Simulation summary

When SrZrSO$_{6}$ (space group P312, #149) is calculated with HSE06, the cell volume per atom is 13.0 Å³ per atom.
We ran PBEsol on PtGe$_{2}$SSe$_{2}$ (space group P3m1, #156) and found that its cell volume per atom is 19.0 Å³ per atom.
We ran HSE06 on ordered Zr$_{0.75}$Ti$_{0.25}$O$_{2}$ (space group I$\bar{4}$2m, #121) (+0.8% biaxial strain in the (001) plane) and found that its cell volume per atom is 11.1 Å³ per atom.
When TiNb$_{3}$S$_{4}$Se$_{4}$ (space group P3m1, #156) is calculated with rVV10, the cell volume per atom is 21.6 Å³ per atom.
We ran PET-MAD-S 1.6 (machine-learned potential) on Ta$_{2}$Au$_{3}$ (space group I4/mmm, #139) and found that its cell volume per atom is 17.4 Å³ per atom.
When MgCuO2 (space group I4mm) is calculated with LDA, the cell volume per atom is 12.6 Å³ per atom.
When CsKTi$_{2}$O$_{12}$I$_{2}$ (space group C2, #5) (+0.8% biaxial strain in the (001) plane) is calculated with r2SCAN, the cell volume per atom is 16.7 Å³ per atom.
When C2H4Sb4 (space group P21/c) (+2% biaxial strain in the (010) plane) is calculated with r²SCAN+D3(BJ), the cell volume per atom is 18.3 Å³ per atom.
We ran r2SCAN on TiRh$_{4}$In$_{3}$ (space group I4/mmm, #139) and found that its cell volume per atom is 16.1 Å³ per atom.
We ran HSE06 on Ti$_{3}$GaN$_{2}$ (space group P6$_{3}$/mmc, #194) (at 2.5 GPa) and found that its cell volume per atom is 11.5 Å³ per atom.
We ran PBEsol on Ni$_{4}$Pt$_{4}$Cu (space group I4/mmm, #139) (-3% biaxial strain in the (110) plane) and found that its cell volume per atom is 12.5 Å³ per atom.
When Cd3AsCl3 (space group Pm) is calculated with PET-OMAD-S (machine-learned potential), the cell volume per atom is 31.0 Å³ per atom. Measurements on Cd3AsCl3 (Pnma) find a volume of 26.93 Å³/atom (diffraction).